DFT results

When NaPt2S3 (R-3m, #166) is calculated with vdW-DF2, the E_form is -0.8 eV/atom.
We ran WC on Ca3Al4Zn2 (P-62m, #189) (remark: doubtful: it includes the strain energy of another functional's geometry) and found that its E_form is -0.3 eV/atom.
We ran PBEsol on Mg6LaSc (P4/mmm, #123) and found that its E_form is -0.1 eV/atom.
We ran LDA on HgBeZn2S4 (R3m) and found that its E_form is -0.7 eV/atom.
In the lab, Ag3AuSe2 (I4132) shows a formation enthalpy of -77 kJ/mol, or -0.133 eV per atom (at 298 K, by galvanic cell measurements). We ran PBEsol on Ag3AuSe2 (R32, #155) and found that its E_form is 0.0 eV/atom.
We ran PBEsol on MoAu (Pmmn, #59) and found that its E_form is 0.2 eV/atom.
When Au2Ga2Se3Te (C2, #5) is calculated with PBEsol, the E_form is -0.3 eV/atom.
When InAlS2 (C2/c, #15) is calculated with SCAN (remark: doubtful: it includes the strain energy of another functional's geometry), the E_form is -1.0 eV/atom.
We ran r2SCAN-L on Zr2PdSb3 (P-4m2) (remark: doubtful: it includes the strain energy of another functional's geometry) and found that its E_form is -0.6 eV/atom.
We ran PET-MAD-S 1.6 (machine-learned potential) on MgHg3SeTe3 (R3m, #160) and found that its E_form is -0.5 eV/atom.
When Al3P2As (Imm2, #44) is calculated with rVV10 (remark: doubtful: it includes the strain energy of another functional's geometry), the E_form is -0.6 eV/atom.
When Pt2B (Fm-3m, #225) is calculated with PBEsol, the E_form is -0.2 eV/atom.